- monoclinic Y4C7 in #14: r²SCANh theoretical band gap 1.29 eV
- trigonal HgZn7Ge8Te8O48 in #149: r²SCANh theoretical band gap 3.31 eV
- monoclinic Sr8PtSi2O14 in #5: HSE06 theoretical band gap 4.04 eV
- anti-PbCl2-type Cs2Se: HSE06 with spin-orbit coupling theoretical band gap 2.86 eV
- monoclinic NaLi23Nb8O32 in #8: HSE06 theoretical band gap 5.66 eV
- rhombohedral YIn2Te4 in #166: r²SCAN+rVV10 theoretical band gap 0.00 eV
- tetragonal Na2HgSiTe4 in #121: an optimally tuned hybrid with spin-orbit coupling theoretical band gap 0.97 eV
- rhombohedral CaPb(BO3)2 in #148: r2SCAN theoretical band gap 2.55 eV
- Ca12(SeO)(O2)5F12 in P1: HSE06 theoretical band gap 4.48 eV
- rhombohedral Zr3Pt4 in #148: r2SCAN theoretical band gap 0.00 eV
- orthorhombic MgZnSe2 in #31: an optimally tuned hybrid with spin-orbit coupling theoretical band gap 3.78 eV
- Cd2TeS in P3m1: HSE06 theoretical band gap 0.89 eV
- orthorhombic Ag2BiO3 in #34: an optimally tuned hybrid with spin-orbit coupling theoretical band gap 1.51 eV [lab value: band gap 1.25 eV (orthorhombic Pnn2, ceramic, spectroscopic ellipsometry)]
- monoclinic Mg6SeS5 in #12: G0W0 with spin-orbit coupling theoretical band gap 4.41 eV
- monoclinic CdAsO2Cl in #11: HSE06 theoretical band gap 3.81 eV
- tetragonal MgCdTe2 in #115: DD-RSH-CAM with spin-orbit coupling theoretical band gap 2.62 eV
- TbAsO4 in I41/amd: HSE06 (remark: 4f levels left out) theoretical band gap 6.08 eV
- tetragonal Ga4AlN5 in #119: G0W0 with spin-orbit coupling theoretical band gap 3.74 eV [lab value: Al0.2Ga0.8N (alloy, P63mc): optical gap 3.88 eV (film, 298 K, n-type, on sapphire, transmission cut-off near 320 nm, optical transmission)]
- orthorhombic BaSrTa2O7 in #71: G0W0 with spin-orbit coupling theoretical band gap 4.20 eV
- monoclinic Rb6AlSb3 in #11: G0W0 with spin-orbit coupling theoretical band gap 1.33 eV
- monoclinic Pb2Ti3O8 in #12: r2SCAN theoretical band gap 2.00 eV
- cubic TiW3 in #225: r2SCAN theoretical band gap 0.00 eV
- monoclinic Ag8Cd4HfSi3Te8Se8 in #5: G0W0 with spin-orbit coupling theoretical band gap 1.46 eV
- monoclinic LaGeSe3 in #14: G0W0 with spin-orbit coupling theoretical band gap 2.70 eV